TiCo (Pm-3m) | EAM (force field) (remark: not the ground state) | isotropic aggregate V_P 5.199 km s⁻¹ | transverse acoustic velocity v_T in polycrystalline form 2.190 km s⁻¹ | θ_D from the mean sound velocity 304.6 K [experiment: Debye temperature 400 K (from elastic constants, quoted from Siethoff)]
L12 PtPd3 (Pm-3m), with the lattice vectors of MnPd3 | PET-OMat-S (machine-learned potential) | isotropic aggregate V_P 4.287 km s⁻¹ | transverse acoustic velocity v_T in polycrystalline form 1.856 km s⁻¹ | θ_D from the mean sound velocity 252.8 K
FeMo (Pm-3m) | MACE-MPA-0 (machine-learned potential) | isotropic aggregate V_P 5.078 km s⁻¹ | transverse acoustic velocity v_T in polycrystalline form 1.937 km s⁻¹ | θ_D from the mean sound velocity 275.2 K
MoCoSi (F-43m) | SevenNet-0 (machine-learned potential) | isotropic aggregate V_P 5.483 km s⁻¹ | transverse acoustic velocity v_T in polycrystalline form 1.851 km s⁻¹ | θ_D from the mean sound velocity 259.6 K